crystal	symmetry	case	method	computed E$_{g}$ (direct) [eV]	measured
alpha-quartz silicon dioxide	P3$_{1}$21	biaxially strained by +1.5% in the (0001) plane	PBE+D4	5.800	unstrained SiO2 (P42/mnm): optical gap = 8.75 eV (single crystal, 290 K, optical absorption threshold)
ordered KCl$_{0.5}$Br$_{0.5}$	R$\bar{3}$m	biaxially strained by +0.5% in the (0001) plane	GGA-PBEsol	4.498	-
tetragonal strontium hafnate	I4/mcm	-	HSE06@PBE	6.006	SrHfO3 (Pnma): band gap = 6.1 eV (film, spectroscopic ellipsometry)
Ge2SSe	Pm	+3% biaxial strain in the (001) plane, other dimensions held	HSE06@PBE	1.783	unstrained Ge2SSe (alloy, Pnma): smallest direct gap = 1.38 eV (polarised absorption and photoreflectance)
Ba$_{2}$O$_{6}$PbTi	P4mm	-	r²SCAN	1.662	-
Pt$_{2}$S$_{3}$Se$_{3}$Sn	-	two-dimensional crystal	HSEsol	1.328	-
HfSn5N8	F-43m	-	HSE06@PBE	1.881	-
β-Ge3N4	P63/m	-	HSE06@PBE	3.272	-
AsBrMo	R3m	-	PBEsol0	2.099	-
tetragonal potassium hexabromostannate	-	biaxially strained by -2.4% in the (001) plane	PBE0@PBE	3.385	-
tetragonal lead titanium oxide	P4mm	biaxially strained by +1% in the (110) plane	GGA-PBEsol	2.249	-
Ca3SbN	Pm-3m	-	HSE06@PBE	1.328	-
ordered In$_{0.5}$Ga$_{0.5}$N	P3m1	under 8 GPa	GW (G0W0 from PBE)	1.055	In0.5Ga0.5N (alloy, wurtzite, P63mc): band gap = 1.75 eV (film, 295 K, optical absorption)
ordered Si$_{0.25}$Ge$_{0.75}$	P$\bar{4}$m2	-	r²SCAN+rVV10	0.818	-
K$_{2}$NbO$_{6}$Ta	P4/mmm	-	HSE	3.416	-
GaAl4P5	I-4m2	-	AM05	1.581	-
α-lead monoxide	P4/nmm	-	HSE06@PBE	3.293	smallest direct gap = 2.84 eV (300 K, optical absorption)
KLaO$_{6}$TiZr	I$\bar{4}$	biaxially strained by +3% in the (001) plane	HSE03	3.596	-
Sc2GaAlS6	R3	-2% uniaxial strain along [0001]	TPSS	2.002	-
aluminium niobate	P2$_{1}$/c	-	GGA-PBE	2.211	-
Ba$_{3}$Hf$_{2}$O$_{9}$Zr	P4/mmm	-	HSE06@PBE	5.421	-
ordered Sn$_{0.25}$Si$_{0.75}$	P$\bar{4}$m2	-	r²SCAN	0.690	-
zinc indium selenide	Aem2	-	HSE06@PBE	1.763	ZnIn2Se4 (alloy, I-42m): smallest direct gap = 1.82 eV
LiCuBr2	P-4m2	+1.5% biaxial strain in the (001) plane	B3PW91	2.980	-